1. SnGeSi2O8 (space group C2, No. 5), +0.8% strain applied along the [100] axis: PBE+D3(BJ) atomic volume 13.9 Å3/atom
2. BaMnSb2 (space group I4/mmm, No. 139), -0.75% strain applied along the [001] axis: r2SCAN+rVV10 magnetic moment 0.00 Bohr magnetons per atom
3. CsRbSnF6 (space group P3m1, No. 156), biaxially strained by -1% in the (10-10) plane: DFT-LDA energy relative to the unstrained structure 0.692 meV/atom, average in-plane normal stress (+ tensile, − compressive) -0.704 GPa
4. B2 CoFe (space group Pm-3m, No. 221): GGA-PBEsol (remark: doubtful: the cells may differ in a second way, such as a distortion that only some of them made, so their differences needn't come from the stated change) magnetic moment 2.25 Bohr magnetons per atom [measured: saturation moment per atom = 2.42 μB (magnetization)]
5. Ru11Rh (space group Amm2, No. 38): GGA-PBEsol lowest optical phonon frequency at Γ (imaginary shown as negative) 130.6 cm-1
6. monoclinic HfO2 (space group P21/c): HSEsol calculated direct gap Eg,dir 5.554 eV [measured: smallest direct gap = 5.61 eV (monoclinic, powder, 300 K, diffuse reflectance)]
7. rock-salt MgS (space group Fm-3m): B3LYP calculated direct gap Eg,dir 5.188 eV
8. BaCuF4 (space group Cmc21), -1.5% biaxial strain in the (001) plane: rSCAN magnetic moment 0.17 Bohr magnetons per atom
9. Mg6CdZnO8 (space group C2/m, No. 12), +2.25% strain applied along the [100] axis: GGA-PBE a 20.66 Å, length of lattice vector b 3.040 Å, c-axis length 5.292 Å, density 4.537 g/cm3, ⟨dNN⟩ 2.139 Å, minimum first-shell distance around Zn 2.194 Å
10. Hf5Nb3N8 (space group P2/m, No. 10), -0.5% strain applied along the [100] axis: revPBE calculated Eg 0.00 eV
11. MgCdPb2O4 (space group Pm, No. 6): mBJ (remark: doubtful) orientationally averaged effective hole mass (harmonic average) 2.977 mₑ
12. WMo3Te8 (space group Pmm2, No. 25): SCAN (remark: doubtful: it includes the strain energy of another functional's geometry) enthalpy of formation -0.18 eV/atom
13. Ta2NbC3 (space group Immm, No. 71): PET-OMAD-S (machine-learned potential) lowest optical phonon frequency at Γ (imaginary shown as negative) 91.06 cm-1
14. Sn3SiO8 (space group P2, No. 3): GLLB-SC calculated direct gap Eg,dir 3.930 eV
15. Sr2Ni2O5 (space group P4/mmm, No. 123): SevenNet-l3i5 (machine-learned potential) (remark: without LO-TO splitting) highest Γ-point phonon frequency 580 cm-1
16. Co2NiSi6 (space group Cmcm, No. 63): GGA-PBEsol DOS within ~0.4 eV of EF 0.258 states/eV per atom, total-energy difference E − E(ordered I4/mmm) -3.252 meV/atom